First-principles data

According to HSEsol, V3Mo3Ge2 in R32, No. 155 has a calculated VBM–CBM gap of 0.00 eV.
At the r²SCAN+rVV10 level, InSbS4 in P2/m, No. 10 (under uniaxial strain of -1.5% in the [010] direction, other dimensions fixed) shows a calculated VBM–CBM gap of 0.54 eV.
At the PBEsol on HSE06 bands + SOC level, ordered Mg0.5Zn0.5O in P-4m2, No. 115 (+2% axial strain in the [001] direction) shows an electron mobility (directional average, 300 K) of 216.2 cm²/(V s), an electron mobility parallel to the applied stress at room temperature of 214.3 cm²/(V s) and an average electron mobility perpendicular to the stress at room temperature of 217.1 cm²/(V s).
At the PBEsol level, NiCo2SiGe in P-6m2 (at 3 GPa) shows a room-temperature resistivity of 14.3 micro-ohm cm.
At the LDA level, ordered In1.5Al0.5S3 in Cm, No. 8 (+2.4% [100]/[010] shear strain) (remark: doubtful: the cells may differ in a second way, such as a distortion that only some of them made, so their differences needn't come from the stated change) shows a calculated lowest direct band-gap energy E_dir of 0.878 eV.
According to HSE03, ordered Ta1.5Nb0.5W in P4/mmm, No. 123 has a density of states within about 0.2 eV of the Fermi energy of 0.888 states/eV per atom.
At the r2SCAN level, AgNi2AlO4 in I-42m shows a ρ of 5.646 g cm⁻³, a nearest-neighbor distance averaged over all atoms of 1.886 Å, a unit-cell parameter a of 4.883 Å, a c lattice constant of 7.801 Å and an average Ni-site bond length (4 nearest neighbors) of 1.957 Å.
At the PBEsol0 level, NaAgLiSb in P63mc (-0.5% biaxial strain in the (0001) plane) shows a calculated VBM–CBM gap of 1.01 eV.
At the PBEsol level, chalcopyrite-type CuPN2 (+0.8% axial strain in the [001] direction) shows a V/N of 9.5 Å³/atom.
According to SevenNet-0 (machine-learned potential), Hf2CSe in P63/mmc, No. 194 (remark: without LO-TO splitting) has a highest-frequency Γ mode without LO–TO splitting of 436 cm-1.
According to rSCAN, LiHIBr in Cm, No. 8 has a calculated VBM–CBM gap of 3.76 eV.
At the r²SCAN+D3(BJ) level, α-O (pressure: 1.5 GPa) (remark: without LO-TO splitting) shows a highest-frequency Γ mode without LO–TO splitting of 1643 cm-1.
According to HSEsol, Al6P3SbAs2 in Cm, No. 8 has a calculated VBM–CBM gap of 1.69 eV.
At the r2SCAN level, Cs2VF4 in I4/mmm, No. 139 shows a unit-cell parameter a of 4.254 Å, a c lattice constant of 14.76 Å, a ρ of 4.884 g cm⁻³ and a nearest-neighbor distance averaged over all atoms of 2.358 Å.
Experiment gives CdP2 (P43212) a band gap of 2.06 eV (single crystal, 300 K). At the HSE06 level, CdP2 in I4122, No. 98 shows a calculated lowest direct band-gap energy E_dir of 2.188 eV.
At the EAM (force field) level, Pd4PtAg4 in I4/mmm, No. 139 shows a θD from the mean sound velocity of 247.7 K.
According to r2SCAN, Y3SeS2F3 in R32 has a ρ of 4.966 g cm⁻³, a nearest-neighbor distance averaged over all atoms of 2.494 Å, a unit-cell parameter a of 6.802 Å, a c lattice constant of 11.68 Å, a mean bond length at the Se site for 12-fold coordination of 2.993 Å and a mean bond length at the S site for 12-fold coordination of 2.987 Å.
At the PBEsol level, SrCaTiPtO6 in I-4, No. 82 (remark: doubtful: the cell and its end members may not have kept one structure) shows an excess enthalpy over a mechanical mixture of I4/m Sr2TiPtO6 and I4/m Ca2TiPtO6 of 4.642 meV/atom.
Measurements on Ti2O3 (R-3c) find a volume of 10.44 Å³/atom (diffraction). According to r2SCAN, Ti2O3 in C2/m, No. 12 has a V/N of 10.5 Å³/atom.
At the r2SCAN level, K2NaLiSSe in Pmm2 shows a ρ of 2.395 g cm⁻³, a nearest-neighbor distance averaged over all atoms of 2.902 Å, a mean bond length at the Li site for 4-fold coordination of 2.736 Å and a mean bond length at the Na site for 4-fold coordination of 2.736 Å.
According to HSE06, SrCuAl2Si in C2 has a density of states within about 0.4 eV of the Fermi energy of 0.192 states/eV per atom.
At the r2SCAN level, Ca6MgCd3Al2 in I4mm shows a unit-cell parameter a of 5.368 Å, a c lattice constant of 22.92 Å, a ρ of 3.298 g cm⁻³ and a nearest-neighbor distance averaged over all atoms of 3.268 Å.
At the PBEsol level, MnAuGa in P63/mmc, No. 194 shows a total magnetic moment per atom of 1.16 μB/atom.
At the PET-MAD-S 1.6+D3(BJ) (machine-learned potential) level, PbCd4TeSe4 in Cm, No. 8 shows a transverse sound velocity vt of the polycrystalline aggregate of 1.134 km/s and a θD from the mean sound velocity of 121.6 K.
At the r2SCAN level, ScGaF6 in Fm-3m (on the lattice of ScAlF6) shows a calculated lowest direct band-gap energy E_dir of 7.981 eV.
At the PBEsol+DMFT level, Nb2VCN2 in Cm, No. 8 shows a largest long-lived d-shell local moment in the paramagnetic state of 0.208 μ_B, a largest instantaneous d-electron local moment of 1.714 μ_B and a quasiparticle mass renormalization of 1.177.
According to AM05, CoMoCu in P4/nmm, No. 129 has an E_f of 0.15 eV/atom.
At the TPSS level, Pb2ZnSnTe4 in P4mm, No. 99 (remark: doubtful: it includes the strain energy of another functional's geometry) shows an E_f of -0.26 eV/atom.
According to vdW-DF-cx, PtInSi in F-43m has an E_f of -0.26 eV/atom.
According to PBEsol, YCo in Cmcm, No. 63 (in the YGe lattice) has a calculated VBM–CBM gap of 0.00 eV.
According to LDA, ordered ZnS0.4Se0.4Te0.2 in R3m, No. 160 ((10-10) biaxial strain, ε∥ = +3%, ε⊥ = 0) has a calculated VBM–CBM gap of 0.00 eV.
At the PBEsol level, CuInSiS4 in I-4, No. 82 shows an electron effective mass of 0.26 mₑ.